Calculated properties

| Compound | Space group | Case | Theory | Volume [Å³ per atom] | measured |
|---|---|---|---|---|---|
| CdAlBiTe | R3m | - | DFT-r2SCAN | 33.6 | - |
| InGa$_3$O$_6$ | P$\bar{1}$ | - | DFT-r2SCAN | 11.4 | - |
| B2 TiCo | Pm$\bar{3}$m | no spin | DFT-r2SCAN | 12.8 | - |
| Hf$_3$GaC$_2$ | P6$_3$/mmc | - | DFT-r2SCAN | 15.0 | - |
| Mg$_2$VN$_3$ | Cmc2$_1$ | - | DFT-r2SCAN | 12.0 | - |
| Sc$_2$Ge | Pnma | - | DFT-r2SCAN | 20.1 | - |
| Sc5C | R-3m | - | DFT-r2SCAN | 21.7 | - |
| Hf2Ti2N3 | C2/m | - | DFT-PBEsol | 11.8 | - |
| beta-GaO(OH) | Pmn21 | - | DFT-r2SCAN | 7.9 | GaO(OH) (Pnma): volume 8.21 Å³/atom (303 K, diffraction) |
| V3Sn | Cmcm | no spin | DFT-r2SCAN | 15.3 | V3Sn (Pm-3n): volume 15.39 Å³/atom (diffraction) |
| Sc$_5$GeTe$_4$ | I4/m | - | r2SCAN+rVV10 | 24.4 | - |
| beta-aluminium arsenate | - | - | DFT-r2SCAN | 15.9 | AlAsO4 (P3121): volume 13.63 Å³/atom (293 K, diffraction) |
| BaAs$_2$P | C2/m | - | DFT-r2SCAN | 26.9 | - |
| CaPt$_4$Ga$_2$ | P4$_2$/mnm | - | DFT-r2SCAN | 17.2 | - |
| La$_3$YO$_6$ | R$\bar{3}$ | - | DFT-r2SCAN | 17.5 | - |
| hexagonal Laves phase VBe$_2$ | - | - | DFT-r2SCAN | 9.7 | - |